Within PET-MAD-S 1.6 (machine-learned potential), La2ZnCdSi2 in Imm2 (1 + 1 superlattice) is found to have a Hill shear modulus of 35.16 GPa, an isotropic Young's modulus in the Voigt–Reuss–Hill (VRH) scheme of 89.02 GPa, a Γ-point frequency of the computational cell's topmost phonon branch of 270.2 1/cm, a polycrystalline Poisson's ratio ν (Hill average) of 0.266, a polycrystalline longitudinal sound velocity of 4.307 km/s and a polycrystalline transverse sound velocity of 2.433 km/s. Within QSGW, ferroelectric LiO3Ta in R3c is found to have a calculated bandgap energy of 6.69 eV. Experiment gives it a band gap of 4.5 eV (UV absorption edge). Within DFT-r2SCAN, BaBrHO in P63mc (remark: doubtful: two programs disagree under PBEsol) is found to have a m_h* (harmonic average over directions) of 1.997 m0. Within DFT-HSE06, Pt2Mo-type MoNi2 is found to have a volume per atom of 11.9 Å3/atom. Within rSCAN, PtRh3 in I4/mmm is found to have a density of states N(E) averaged over approximately E_F ± 0.4 eV of 1.483 states/eV per atom. Pb3SnTe4 in C2/m was studied in DFT-r2SCAN (remark: doubtful), where its m_h* (harmonic average over directions) equals 0.108 m0. BaCa4SeSrTe5 in Cm (1/1 SL) was studied in LC-ωPBE, where its calculated bandgap energy equals 6.66 eV. Co2FeGa2Ir2Zn in P4/mmm (2/2 SL) was studied in HISS, where its density of states N(E) averaged over approximately E_F ± 0.4 eV equals 0.320 states/eV per atom, its spin polarization near E_F equals -38.57 % and its maximum site-projected spin moment equals 3.445 Bohr magnetons. Within PET-OMat-S (machine-learned potential), Co4Si in I4/m is found to have an elastic constant C44 of 123.5 GPa, a Γ-point frequency of the computational cell's topmost phonon branch of 304.7 1/cm, a polycrystalline Poisson's ratio ν (Hill average) of 0.297, a polycrystalline longitudinal sound velocity of 6.025 km/s, a polycrystalline transverse sound velocity of 3.238 km/s and a θ_D from the mean sound velocity of 489.1 K. Within MACE-MPA-0 (machine-learned potential), AsTe2Y3 in P-3m1 is found to have a formation energy of -1.46 eV per atom. Se2Y in Immm was studied in DFT-r2SCAN, where its unit-cell edge length a equals 4.013 Å, its unit-cell parameter b equals 5.433 Å, its unit-cell edge length c equals 13.61 Å, its mass density equals 5.523 g cm⁻³, its average nearest-neighbor distance equals 2.778 Å and its average distance from Se to the nearest atom equals 2.753 Å. Within DFT-PBEsol, FeMn3Ta4 in Pmmm is found to have a volume per atom of 13.8 Å3/atom. Co2FeRuSc8 in P422 (1/1 SL) was studied in PET-OMat-S (machine-learned potential), where its Hill shear modulus equals 19.44 GPa, its isotropic Young's modulus in the Voigt–Reuss–Hill (VRH) scheme equals 54.14 GPa, its polycrystalline Poisson's ratio ν (Hill average) equals 0.392, its polycrystalline longitudinal sound velocity equals 4.879 km/s, its polycrystalline transverse sound velocity equals 2.053 km/s and its θ_D from the mean sound velocity equals 258.9 K. CdHgTe2 in P4/mmm (3 + 3 superlattice) was studied in DFT-PBEsol, where its density of states N(E) averaged over approximately E_F ± 0.4 eV equals 0.471 states/eV per atom. Within DFT-r2SCAN, CMo2 in P-3m1 is found to have a bulk elastic modulus of 283 GPa. Measurements on CMo2 (phase not stated) find a bulk modulus of 307 GPa. Within DFT-r2SCAN, AuCuLa2Pt2Zn4 in P-4m2 (1/1 SL) is found to have a volume per atom of 19.4 Å3/atom. CoGeZr in Pnma was studied in DFT-PBEsol, where its density of states N(E) averaged over approximately E_F ± 0.4 eV equals 0.722 states/eV per atom. Ag2AsS2Se2Sn in P1 (2/2 SL) was studied in DFT-r2SCAN, where its mass density equals 5.801 g cm⁻³, its average nearest-neighbor distance equals 2.487 Å, its unit-cell edge length a equals 4.001 Å, its unit-cell parameter b equals 7.009 Å, its unit-cell edge length c equals 12.99 Å and its mean bond length at the Se site for 6-fold coordination equals 2.877 Å. Ge2Mo3W3 in R32 (1/1 SL) was studied in PET-MAD-S 1.6 (machine-learned potential), where its volume per atom equals 15.1 Å3/atom. Within DFT-r2SCAN, KBiSTe in P21/m is found to have an electron effective mass m* of 0.21 m0. Pd3Zn in P63/mmc was studied in DFT-HSE06 (remark: doubtful: it includes the strain energy of another functional's geometry), where its formation energy equals -0.42 eV per atom. Within DFT-HSE06, Al2AsSb in P-421m (2/2 SL) is found to have a median optical transition energy of 4.738 eV. K4Sn2Ge2As2SbP in Pm (2 + 2 superlattice) was studied in DFT-PBEsol (remark: doubtful: the gap is so narrow that the bands may be inverted), where its electron effective mass m* equals 0.24 m0. O2Ti-II in Pbcn was studied in SCAN+rVV10, where its median optical transition energy equals 5.573 eV. Within DFT-PBEsol, GaNb6Pt in Pm-3 is found to have a volume per atom of 16.8 Å3/atom. Within DFT-PBEsol, CdN2Si in I-42d is found to have a m_h* (harmonic average over directions) of 0.990 m0. Within PET-MAD-S 1.6 (machine-learned potential), AgAu6In in P-6m2 is found to have a formation energy of -0.08 eV per atom. Within DFT-PBEsol, FeMnZn2Zr4 in Pmma (2/2 SL) is found to have a formation energy of -0.23 eV per atom. CrNi4 in I4/m was studied in SevenNet-l3i5 (machine-learned potential), where its volume per atom equals 10.9 Å3/atom. Within DFT-PBEsol, AuCuGaGeLa in Imm2 (3/3 SL) is found to have a formation energy of -0.60 eV per atom. LaP4ScZr2 in P21/m (2/2 SL) was studied in DFT-HSE06 (remark: doubtful: it includes the strain energy of another functional's geometry), where its formation energy equals -1.58 eV per atom. Within AM05, Mo3Ta2W3 in Pmmm (1/1 SL) is found to have a density of states N(E) averaged over approximately E_F ± 0.4 eV of 0.439 states/eV per atom.